Calculated properties

compound & space group & method & result & lab value \\
\hline
CsV$_{2}$MoO$_{8}$ & P$\bar{1}$, triclinic & r2SCAN+U & total magnetic moment per atom 0.00 μB/atom & - \\
Rb2Ag2SnTe4 & Fmm2 & r2SCAN+rVV10 & energy above the convex hull 0.0 meV atom⁻¹; E$_{coh}$ 2.99 eV/atom; density ρ 5.64 g cm⁻³; SOC-corrected formation energy -0.604 eV/atom & - \\
Ca3YAs3 & P213 & r2SCAN shifted to the HSE06 gap & static index of refraction (electronic only) 3.11; high-frequency dielectric constant ε$_{∞}$ 9.70; optical constant n at 589 nm 3.96; direct optical absorption onset E$_{onset}$ at 1 μm⁻¹ 1.73 eV; theoretical absorption onset relative to the band gap 0.07 eV; direct optical absorption onset E$_{onset}$ at 10 μm⁻¹ 2.17 eV & - \\
TlAlP$_{4}$O$_{12}$ & C2/m, monoclinic & r2SCAN meta-GGA & per-atom electron population of the occupied Tl(6s) states 1.9; occupied Tl 6s band centre relative to the VBM -1.41 eV; per-atom electron population of the occupied Tl(6p) states 0.4; occupied Tl 6p band centre relative to the VBM -3.12 eV; per-atom electron population of the occupied Al(3p) states 0.8; occupied Al 3p band centre relative to the VBM -6.04 eV & - \\
Pt$_{2}$PTe$_{2}$ & P6$_{3}$/mmc, hexagonal & r2SCAN+rVV10 & principal component of the electric field gradient at the phosphorus site 1.15 ×10²¹ V/m²; EFG asymmetry (P) 0.00; principal component of the electric field gradient at the tellurium site -3.78 ×10²¹ V/m²; EFG asymmetry (Te) 0.00 & - \\
BaIrCuGa$_{2}$ & P4/mmm, tetragonal & r2SCAN meta-GGA & E$_{f}$ -0.42 eV/atom & - \\
A-site-ordered perovskite YCu3Mn4O12 & Im-3 & r2SCAN+U & V/N 9.6 Å³ per atom & volume = 9.63 Å³/atom (diffraction) \\
Sc$_{5}$Ni$_{2}$Pt & I4/mcm, tetragonal & r2SCAN meta-GGA & wavelength at the reflectance minimum 470 nm; reflectivity at the dip 46 % & - \\
RbBeScS3 & Cmcm & r2SCAN meta-GGA & DOS effective mass m$_{d}$* of the conduction band 1.7 m0; conduction-band effective DOS at 300 K 5.5e+19 cm⁻³; spacing of the two lowest CBs 0.16 eV; hole effective mass m$_{h}$* 0.72 m0; density-of-states mass m$_{d}$* for holes 1.5 m0; N$_{v}$ at 300 K 4.5e+19 cm⁻³ & - \\
LaRu4Ge6 & I-42m & r2SCAN meta-GGA & volume-normalised absorption cross-section of a small spherical particle in water over 400–700 nm 7.6 μm²/μm³; volume-normalised absorption cross-section of a small spherical particle in water over 700–1350 nm 3.5 μm²/μm³ & - \\
UHTe2 & R3m & HSE06 hybrid DFT & theoretical smallest direct band-gap energy E$_{g}$,dir 0.87 eV & - \\
Ca$_{2}$Rh$_{4}$GeAs$_{3}$ & P$\bar{4}$m2, tetragonal & r2SCAN meta-GGA & E$_{f}$ -0.83 eV/atom & - \\
Zr2Rh12Si7 & P-3 & r2SCAN meta-GGA & closest Rh–Si contact distance 2.33 Å; closest Zr–Si contact distance 3.00 Å & - \\
ZnMn(CO$_{3}$)$_{2}$ & R$\bar{3}$, rhombohedral & r2SCAN+U shifted to the HSE06 gap & direct optical absorption onset E$_{onset}$ at 1 μm⁻¹ 5.51 eV; theoretical absorption onset relative to the band gap 0.35 eV; direct optical absorption onset E$_{onset}$ at 10 μm⁻¹ 6.10 eV; optical absorption coefficient for vertical transitions at a wavelength of 589 nm 0.00 per μm; ideal PCE at 0.5 μm absorber thickness (direct transitions only) 0.0 % & - \\
Ag$_{2}$VF$_{7}$ & C2/c, monoclinic & r2SCAN meta-GGA & closest V–F contact distance 1.78 Å; closest Ag–F contact distance 2.17 Å & - \\
ScF$_{3}$ & P6/mmm, hexagonal & r2SCAN meta-GGA & B/G ratio 1.97; longitudinal acoustic velocity 7.14 km/s; S-wave velocity V$_{S}$ 3.93 km/s; Debye velocity 4.38 km/s; Debye temperature T$_{D}$ 499 K; minimum lattice thermal conductivity κ$_{min}$ 1.2 W/(m K) & - \\